PET-OMat-S (machine-learned potential) predicts that Mn3Fe5 in Cmm2 (at 3 GPa) has an average volume per atom of 11.1 Å³/atom.
LDA+SOC gives In₃P₂Sb in I-4m2, #119 ((110) in-plane biaxial strain of -1.5%) an average volume per atom of 27.1 Å³/atom.
PBE+U gives Gd₂Ge₅Ni₃ in Ibam, #72 an average volume per atom of 16.9 Å³/atom.
PET-OMat-S (machine-learned potential) gives Ag (silver) in Cmcm, #63 an average volume per atom of 18.8 Å³/atom. In experiments on Ag (Fm-3m), the volume is 17.06 Å³/atom (diffraction).
PBE+D3(BJ) predicts that TiMoS2Te2 in P-6m2 has an average volume per atom of 20.7 Å³/atom.
GGA-PBEsol predicts that InO₃Sc in I4/mcm, #140 has an average volume per atom of 12.6 Å³/atom.
r²SCAN predicts that CNNb₂ in P4/mmm, #123 has an average volume per atom of 11.2 Å³/atom.
MACE-MPA-0 (machine-learned potential) predicts that ordered Ta₀.₁₂₅Nb₀.₈₇₅C in Fmm2, #42 has an average volume per atom of 11.8 Å³/atom.
DFT-LDA predicts that AlCTaZr in P6₃mc, #186 has an average volume per atom of 15.1 Å³/atom.
rev-vdW-DF2 gives Ge2Au2Te5 in P-3m1 an average volume per atom of 26.6 Å³/atom.
GGA-PBE predicts that rock-salt hafnium carbide ((001) in-plane biaxial strain of -2.4%) has an average volume per atom of 12.1 Å³/atom.
GGA-PBEsol predicts that W6Mo in Fmmm has an average volume per atom of 15.6 Å³/atom.
GGA-PBEsol predicts that HfRuTiN3 in Imm2 has an average volume per atom of 10.6 Å³/atom.
GGA-PBE predicts that ordered Ta₀.₅Nb₀.₅C in P-6m2, #187 has an average volume per atom of 13.2 Å³/atom.
GGA-PBEsol gives LaAg2In in Fm-3m an average volume per atom of 22.4 Å³/atom. Experimentally, LaAg2In (Fm-3m) has a volume of 22.90 Å³/atom (diffraction).
SevenNet-0 (machine-learned potential) gives hcp Co in P63/mmc an average volume per atom of 10.8 Å³/atom. In experiments on Co (P63/mmc), the volume is 11.07 Å³/atom (diffraction).
EAM (force field) gives TiCu in R-3m (remark: doubtful: it relaxed to a cell whose proportions differ from the given one's by over 8%) an average volume per atom of 15.0 Å³/atom. Experimentally, TiCu (P4/mmm) has a volume of 14.08 Å³/atom (diffraction).
rev-vdW-DF2 gives SnTe₄W in P3m1, #156 (pressure: 3 GPa) an average volume per atom of 26.4 Å³/atom.
GGA-PBEsol predicts that MgSiN₂ (magnesium silicon nitride) in P3m1, #156 (pressure: 12 GPa) has an average volume per atom of 10.2 Å³/atom.
GGA-PBEsol predicts that ordered In₀.₇₅Ga₀.₂₅P in Pmm2, #25 has an average volume per atom of 24.0 Å³/atom.
DFT-LDA gives In2AuSb in F-43m an average volume per atom of 22.9 Å³/atom.
SevenNet-l3i5 (machine-learned potential) predicts that O₆SbSr₂V in Pm, #6 (-1% [100] uniaxial strain) has an average volume per atom of 16.2 Å³/atom.
SevenNet-l3i5 (machine-learned potential) gives Hf₂KO₆Sc in P4/mmm, #123 an average volume per atom of 13.5 Å³/atom.
PBE+D3(BJ) predicts that Cd₂Cl₃Hg₂I₅ in Pmm2, #25 ((001) in-plane biaxial strain of +3%) has an average volume per atom of 35.2 Å³/atom.